Computed values

| Compound | Space group | Case | Functional | Remark | Volume per atom [A^3/atom] | experiment |
|---|---|---|---|---|---|---|
| Pb₂SeTe | R-3m, no. 166 | - | DFT (PBE) | - | 32.4 | - |
| TiO₂ | Pnma, no. 62 | - | MACE-MPA-0 (machine-learned potential) | doubtful | 17.3 | TiO2 (P42/mnm): volume 10.41 Å³/atom (diffraction) |
| face-centered cubic Sc | - | - | WC | - | 23.6 | volume 23.41 Å³/atom (diffraction) |
| Sn₃NbS₈ | Cmmm, no. 65 | at 1.5 GPa | PET-OMat-S (machine-learned potential) | - | 22.2 | - |
| ScZr₃ | Pm-3m, no. 221 | - | revPBE | - | 23.8 | - |
| NbWS₄ | P-6m2, no. 187 | - | rev-vdW-DF2 | - | 18.6 | - |
| Ba3Rh2MnO9 | P63/mmc | - | PBE+U | - | 14.1 | - |
| Si3GeSn2 | P3m1 | - | DFT (PBE) | - | 25.9 | - |